As measured, K (Im-3m) has a transverse speed of sound of 1230 m/s (at 12 MHz). As measured, K (bcc, Im-3m) has a longitudinal speed of sound of 2600 m/s (293 K) and a Debye temperature of 91 K. Within DFT (PBEsol), hcp potassium metal in No. 194 is found to have a longitudinal acoustic velocity (polycrystalline average) of 2.450 km s⁻¹, a transverse wave speed c<sub>T</sub> in a polycrystalline solid of 1.210 km s⁻¹ and a Debye temperature (elastic) of 97.68 K. Measurements on PbTe (Fm-3m) find a longitudinal speed of sound of 2910 m/s (rock-salt, ultrasonic), a transverse speed of sound of 1610 m/s (rock-salt, ultrasonic) and a Debye temperature of 125 K (cubic, single crystal). Within PET-OMAD-S (machine-learned potential), rock-salt lead(II) telluride in No. 225 is found to have a longitudinal acoustic velocity (polycrystalline average) of 2.816 km s⁻¹, a transverse wave speed c<sub>T</sub> in a polycrystalline solid of 1.543 km s⁻¹ and a Debye temperature (elastic) of 159.1 K. Measurements on CuCl (F-43m) find a longitudinal speed of sound of 3.512 km/s (zincblende, Hill average from single-crystal stiffnesses, ultrasonic pulse). Within DFT (PBEsol), zinc-blende cuprous chloride (initial symmetry R3m) (remark: doubtful) is found to have a longitudinal acoustic velocity (polycrystalline average) of 4.130 km s⁻¹. When Ti (P63/mmc) is measured, the longitudinal speed of sound is 6.07 km/s (polycrystal, 295 K), the transverse speed of sound is 3.12 km/s (commercially pure) and the Debye temperature is 420 K (low-temperature value). Within GFN1-xTB (tight binding), face-centered cubic titanium is found to have a longitudinal acoustic velocity (polycrystalline average) of 7.366 km s⁻¹, a transverse wave speed c<sub>T</sub> in a polycrystalline solid of 3.768 km s⁻¹ and a Debye temperature (elastic) of 476.7 K. Within PET-OMat-S (machine-learned potential), Sr<sub>4</sub>GeBr<sub>4</sub> in No. 215 is found to have a longitudinal acoustic velocity (polycrystalline average) of 2.934 km s⁻¹, a transverse wave speed c<sub>T</sub> in a polycrystalline solid of 1.109 km s⁻¹ and a Debye temperature (elastic) of 107.8 K. Within DFT-LDA, cubic germanium monosulfide in No. 225 is found to have a longitudinal acoustic velocity (polycrystalline average) of 5.777 km s⁻¹, a transverse wave speed c<sub>T</sub> in a polycrystalline solid of 3.541 km s⁻¹ and a Debye temperature (elastic) of 435.8 K. Within PET-OMAD-S (machine-learned potential), B2 nickel monoaluminide is found to have a longitudinal acoustic velocity (polycrystalline average) of 6.257 km s⁻¹, a transverse wave speed c<sub>T</sub> in a polycrystalline solid of 3.178 km s⁻¹ and a Debye temperature (elastic) of 466.7 K. Within DFT-LDA, ordered In<sub>0.5</sub>Al<sub>0.5</sub>Sb in No. 160 is found to have a longitudinal acoustic velocity (polycrystalline average) of 4.130 km s⁻¹, a transverse wave speed c<sub>T</sub> in a polycrystalline solid of 2.277 km s⁻¹ and a Debye temperature (elastic) of 240.1 K.